| formula | space group | case | functional | remark | result | experiment |
|---|---|---|---|---|---|---|
| TiTaAuB | Cmcm | - | DFT-PBEsol | - | net spin moment 0.0 μB per atom | - |
| Rh3SbTe2 | P63/mmc | - | r²SCAN+rVV10 | - | shear modulus 49 GPa; elastic modulus (E) 131 GPa | - |
| MoN2 | P63/mmc | - | DFT (r2SCAN) | - | theoretical smallest valence-to-conduction band separation at the same k-point 1.31 eV | - |
| B4AsP3 | Pmn21 | - | DFT (r2SCAN) | - | net spin moment 0.0 μB per atom | - |
| SnMgAg2Se4 | I-4 | - | hybrid DFT (HSE06) | - | theoretical smallest valence-to-conduction band separation at the same k-point 1.31 eV; theoretical band gap with SOC 1.25 eV | - |
| Ti6TaPd9 | Pmma | - | DFT (r2SCAN) | the magnetic order is undecided | largest atomic magnetic moment 0.76 μB; spontaneous magnetization 0.19 T; absolute spin polarisation at the Fermi level 17 %; energy change from FM to the most stable non-FM ordering 0.0 meV per magnetic atom | - |
| Cr4C3N | Pmm2 | - | DFT (r2SCAN) | - | E_coh per atom 5.30 eV atom⁻¹; density of states at the Fermi level 0.296 per eV per atom | - |
| Sn2Ta2Ti7C6As2 | P2/m | - | DFT-PBEsol | - | atomic volume 13 A^3/atom | - |
| Ba3SnS5 | I4/mcm | (101) surface | DFT (r2SCAN) | - | surface energy σ 0.4 J/m^2 | - |
| AlTl2Cl9 | C2221 | - | DFT (r2SCAN) | - | enthalpy of formation -1.1 eV atom⁻¹ | - |
| Nd4Si2O7Te2Se | I41/amd | (101) surface, another cut | DFT (r2SCAN) | - | surface energy σ 0.8 J/m^2 | - |
| Ag2SrSiS4 | I222 | (100) face | r²SCAN+rVV10 | - | valence band maximum below the vacuum level 5.2 eV | - |
| RuNaO4 | I41/a | - | DFT (r2SCAN) | - | crystal density 3.88 g/cm3; energy relative to competing phases 11 meV atom⁻¹; E_coh per atom 4.29 eV atom⁻¹ | - |
| double perovskite NbInBa2O6 | - | - | hybrid DFT (HSE06) | - | net spin moment 0.0 μB per atom | - |
| Mo2W4AcN9 | Amm2 | - | DFT (r2SCAN) | - | enthalpy of formation -0.8 eV atom⁻¹ | - |
| Pb3AgSc5 | P63/mcm | - | DFT (r2SCAN) | - | net spin moment 0.2 μB per atom | - |
| Zn18La5Ba2NaSi6 | P4/mmm | - | r²SCAN+rVV10 | - | K_0 41 GPa | - |
| Sn5Ca10Ba4Cs5As4 | P4mm | - | r²SCAN+rVV10 | - | atomic volume 39 A^3/atom | - |
| Au2TaTi2C2 | R-3m | - | DFT (r2SCAN) | - | K_0 188 GPa | - |
| InMn2SbO6 | P-1 | - | r²SCAN+U | - | K_0 122 GPa | - |
| Nb2PdBa3O9 | P-3m1 | - | DFT (r2SCAN) | - | enthalpy of formation -2.8 eV atom⁻¹ | - |
| Al5MgLu5SiO18 | Cm | - | hybrid DFT (HSE06) | - | theoretical bandgap energy 5.2 eV | - |
| Sn2MgSrO6 | R-3 | - | r²SCAN+U, scaled to measurement | - | r²SCAN+U emission energy E_em of Mn²⁺ 2.02 eV | - |
| NiCa2O4 | Cmce | - | DFT (r2SCAN) | - | K_0 151 GPa | - |
| Ni3Mg2O6 | C2/m | - | DFT (r2SCAN) | - | crystal density 5.04 g/cm3; energy relative to competing phases 60 meV atom⁻¹; E_coh per atom 4.88 eV atom⁻¹ | - |
| cubic BN | - | - | DFT (r2SCAN) | - | crystal density 3.50 g/cm3; energy relative to competing phases 73 meV atom⁻¹; E_coh per atom 6.77 eV atom⁻¹ | density = 3.45 g/cm³ (cubic (borazon), single crystal), cohesive energy = 6.76 eV per atom (with the zero-point energy taken out) |
| TaSc4C4 | C2/m | - | DFT-PBEsol | the magnetic order is undecided | net spin moment 0.1 μB per atom | - |
| Ru4ThSi6 | I-42m | - | r²SCAN+rVV10 | - | theoretical bandgap energy 0.1 eV | - |
| V2RbCsF6 | P63/mmc | - | r²SCAN+U | - | enthalpy of formation -3.0 eV atom⁻¹ | - |
| GaInS3 | R3m | (0001) face | r²SCAN+rVV10 | may be polar | surface energy σ 0.2 J/m^2 | - |
| Al7Cu9Te16 | P-4 | - | DFT (r2SCAN) | - | atomic volume 27 A^3/atom | - |
| BiGaO3 | Pcca | - | hybrid DFT (HSE06) | - | theoretical bandgap energy 3.1 eV | - |